First-principles data

Fe-site Zn (Zn_Fe) (site 3 of 4) in intermetallic Fe5Ni3 (C222, No. 21) (20% zinc-substituted, +2% equibiaxial strain in (001) ∥ cubic {110}) was studied in DFT (PBEsol), where its cell length a equals 5.027 Å, its length of lattice vector b equals 7.319 Å, its cell parameter along the c axis equals 4.956 Å, its average distance from the dopant site to its 12 nearest neighbors equals 2.527 Å and its change in average atomic volume equals 1.669 %.
niobium nitride (Nb4N5) (I4/m, No. 87) was studied in DFT (PBE), where its cell length a equals 6.878 Å, its cell parameter along the c axis equals 4.283 Å, its density ρ equals 7.240 g/cm3, its average distance from each atom to its closest neighbor equals 2.112 Å and its shortest nearest-neighbor distance equals 2.083 Å. When it is measured, a = 6.853, c = 4.27 Å (powder).
Se-site Cl (Cl_Se) (next to 3 Sc) in ScNbS2Se2 (P3m1, No. 156) (12.5% Cl doping) was studied in PBE+D3(BJ) (remark: doubtful), where its cell length a equals 3.449 Å, its cell parameter along the c axis equals 11.79 Å and its average distance from the dopant site to its 3 nearest neighbors equals 2.600 Å.
Within r2SCAN meta-GGA, InAlPAs (Pmn21, No. 31) is found to have a cell length a of 4.092 Å, a length of lattice vector b of 8.164 Å, a cell parameter along the c axis of 5.792 Å, a density ρ of 4.251 g/cm3, an average distance from each atom to its closest neighbor of 2.430 Å and a mean bond length at the P site for 4-fold coordination of 2.500 Å.
Within rev-vdW-DF2, Zr substituting for Bi (site 1 of 2) in GeBi2Sb2Te7 (P3m1) (16.7% Zr) is found to have a cell length a of 4.349 Å, a cell parameter along the c axis of 23.66 Å, an average distance from the dopant site to its 6 nearest neighbors of 2.951 Å and a change in average atomic volume of -0.540 %.
Within DFT (PBE), intermetallic Ca2PtZn (Amm2, No. 38) is found to have a cell length a of 4.351 Å, a length of lattice vector b of 4.228 Å, a cell parameter along the c axis of 10.81 Å, a density ρ of 5.690 g/cm3, an average distance from each atom to its closest neighbor of 2.823 Å and a shortest nearest-neighbor distance of 2.575 Å.
Within DFT (PBE), hafnium niobium nitride (HfNbN2) (C2/m, No. 12) is found to have a cell length a of 12.24 Å, a length of lattice vector b of 3.066 Å, a cell parameter along the c axis of 5.321 Å, a density ρ of 11.05 g/cm3, an average distance from each atom to its closest neighbor of 2.231 Å and a conventional unit cell angle β of 115.7 deg.
Hg-site Cd (Cd_Hg) (site 3 of 6) in Hg2SSe (P3m1, No. 156) (1/18 substitution) was studied in DFT (PBEsol), where its cell length a equals 4.249 Å, its cell parameter along the c axis equals 20.88 Å, its average distance from the dopant site to its 4 nearest neighbors equals 2.554 Å and its change in average atomic volume equals -0.166 %.
Within DFT (PBE), Te substituting for Cl in Cs2HfCl6 (Fm-3m) (1 in 24) is found to have a cell length a of 10.80 Å, a mean dopant–nearest-neighbour distance of 2.896 Å and a change in average atomic volume of 2.213 %.
Within DFT (PBEsol), C (I41/amd, No. 141) (with -1% equibiaxial strain applied parallel to (001)) is found to have a cell length a of 2.490 Å and a cell parameter along the c axis of 3.559 Å.
Ge5Sn7 (Pmm2, No. 25) was studied in DFT (PBEsol), where its cell length a equals 4.370 Å, its length of lattice vector b equals 4.377 Å and its cell parameter along the c axis equals 18.57 Å.
I substituting for Te (6-fold site) in Sb2SeTe2 (C2/m) (1 in 12) was studied in PBE+D3(BJ), where its cell length a equals 7.279 Å, its length of lattice vector b equals 4.264 Å, its cell parameter along the c axis equals 19.42 Å, its average distance from the dopant site to its 6 nearest neighbors equals 3.272 Å and its change in average atomic volume equals 0.813 %.
Within DFT (PBE), Si-site In (In_Si) in lanthanum nickel tin silicide (LaNi2SnSi) (I4mm, No. 107) (1/5 substitution) is found to have a cell length a of 4.357 Å, a cell parameter along the c axis of 10.15 Å, an average distance from the dopant site to its 4 nearest neighbors of 2.749 Å and a change in average atomic volume of 2.799 %.
intermetallic KNa4Ba (P-6m2, No. 187) was studied in DFT (PBEsol), where its cell length a equals 7.196 Å, its cell parameter along the c axis equals 12.02 Å, its density ρ equals 1.654 g/cm3, its average distance from each atom to its closest neighbor equals 3.790 Å and its mean bond length at the K site for 16-fold coordination equals 4.297 Å.
BiInI2Br4 (P1, No. 1) was studied in rVV10, where its cell length a equals 7.133 Å, its length of lattice vector b equals 7.186 Å, its cell parameter along the c axis equals 7.560 Å, its density ρ equals 5.147 g/cm3, its average distance from each atom to its closest neighbor equals 2.834 Å and its average spacing between neighboring layers equals 6.492 Å.
Within DFT (PBEsol), ScAlO3 perovskite is found to have a cell length a of 5.226 Å, a length of lattice vector b of 7.209 Å and a cell parameter along the c axis of 4.925 Å. As measured, it has a = 5.231, b = 7.2, c = 4.936 Å (293 K, diffraction, on the paper's own axes).
Within DFT (PBEsol), tin germanide (SnGe) (P-3m1, No. 164) is found to have a cell length a of 4.285 Å, a cell parameter along the c axis of 7.205 Å, a density ρ of 5.548 g/cm3, an average distance from each atom to its closest neighbor of 2.612 Å and a shortest distance between non-H atoms of 2.573 Å.
Within DFT (PBE), O-site F (F_O) (3-fold site) in barium lanthanum niobium oxide (Ba2LaNbO6) (C2/m, No. 12) (1/18 substitution) is found to have a cell length a of 10.63 Å, a length of lattice vector b of 6.136 Å, a cell parameter along the c axis of 6.202 Å, a mean dopant–nearest-neighbour distance of 2.303 Å and a change in average atomic volume of 0.774 %.
barium hafnium lead oxide (Ba2HfPbO6) (P4/mmm, No. 123) was studied in DFT (PBEsol), where its cell length a equals 4.217 Å, its cell parameter along the c axis equals 8.410 Å, its density ρ equals 8.397 g/cm3, its average distance from each atom to its closest neighbor equals 2.260 Å and its mean bond length at the Hf site for 6-fold coordination equals 2.087 Å.
Within DFT (PBE), a 2D sheet of gallium selenide (GaSe) is found to have a cell length a of 3.822 Å, a length of lattice vector b of 6.612 Å, an average distance from each atom to its closest neighbor of 2.488 Å, a z_max − z_min of the atomic positions of 4.837 Å and a mean bond length at the Se site for 3-fold coordination of 2.501 Å.
cadmium zinc oxide (CdZn2O3) (P63mc, No. 186) was studied in r2SCAN meta-GGA, where its cell length a equals 3.324 Å and its cell parameter along the c axis equals 16.52 Å.
Within DFT (PBEsol), Ga-site Ge (Ge_Ga) (next to 1 Ga, 1 S and 2 Te) in a sheet of Ga4Te2SeS (25% Ge doping) is found to have a cell length a of 3.842 Å, a length of lattice vector b of 6.838 Å, a z_max − z_min of the atomic positions of 5.219 Å, an average distance from the dopant site to its 4 nearest neighbors of 2.601 Å and a change in the in-plane area per atom of 1.932 %.
calcium phosphide (Ca2P) (R-3m, No. 166) (with -1% equibiaxial strain applied parallel to (0001)) was studied in DFT (PBE), where its cell length a equals 4.122 Å and its cell parameter along the c axis equals 20.58 Å.
Within PBE+D3(BJ), Se-site As (As_Se) (site 2 of 6) in WMoSe3Te (P3m1, No. 156) (1/18 substitution) is found to have a cell length a of 3.335 Å, a cell parameter along the c axis of 25.60 Å, an average distance from the dopant site to its 3 nearest neighbors of 2.526 Å and a change in average atomic volume of -0.829 %.
A 2D sheet of lead sulfide (PbS) was studied in DFT-LDA, where its cell length a equals 4.124 Å, its average distance from each atom to its closest neighbor equals 2.646 Å, its z_max − z_min of the atomic positions equals 2.809 Å and its mean bond length at the Pb site for 5-fold coordination equals 2.866 Å.
Within DFT (PBEsol), Nb-site Zr (Zr_Nb) (site 1 of 4) in tantalum niobium nitride (TaNb4N5) (Amm2, No. 38) (12.5% Zr doping) is found to have a cell length a of 2.862 Å, a length of lattice vector b of 2.947 Å, a cell parameter along the c axis of 25.54 Å, an average distance from the dopant site to its 6 nearest neighbors of 2.258 Å and a change in average atomic volume of 1.159 %.
Within DFT (PBE), Cu-site Pd (Pd_Cu) in copper nickel titanium sulfide (Cu2NiTi3S8) (R-3m, No. 166) (1/4 substitution) is found to have a cell length a of 7.010 Å, a cell parameter along the c axis of 17.54 Å, an average distance from the dopant site to its 4 nearest neighbors of 2.347 Å and a change in average atomic volume of 0.793 %.
titanium tungsten silicide (Ti3WSi8) (C2, No. 5) was studied in r2SCAN meta-GGA, where its cell length a equals 3.502 Å, its length of lattice vector b equals 13.53 Å and its cell parameter along the c axis equals 7.132 Å.
gallium aluminum antimonide (Ga2AlSb3) (P3m1, No. 156) was studied in r2SCAN meta-GGA, where its cell length a equals 4.352 Å and its cell parameter along the c axis equals 10.64 Å.
Within DFT (PBEsol), Zn-site In (In_Zn) in zinc chromium oxide (ZnCr2O4) (I41/amd, No. 141) (1/4 substitution) is found to have a cell length a of 5.958 Å, a cell parameter along the c axis of 8.239 Å, an average distance from the dopant site to its 4 nearest neighbors of 2.078 Å and a change in average atomic volume of 3.203 %.
Within DFT (PBEsol), a film, in (0001) orientation, of Sb (approximately 11 Å thick) is found to have a cell length a of 4.327 Å, an average distance from each atom to its closest neighbor of 2.916 Å and a z_max − z_min of the atomic positions of 8.881 Å.
orthorhombic PdS2 was studied in rVV10, where its cell length a equals 5.594 Å, its length of lattice vector b equals 5.666 Å, its cell parameter along the c axis equals 7.490 Å, its density ρ equals 4.771 g/cm3, its average distance from each atom to its closest neighbor equals 2.202 Å and its average spacing between neighboring layers equals 3.745 Å. Experiment gives it a = 5.46, b = 5.541, c = 7.531 Å (powder, on the paper's own axes) and a density of 4.71 g/cm³ (orthorhombic).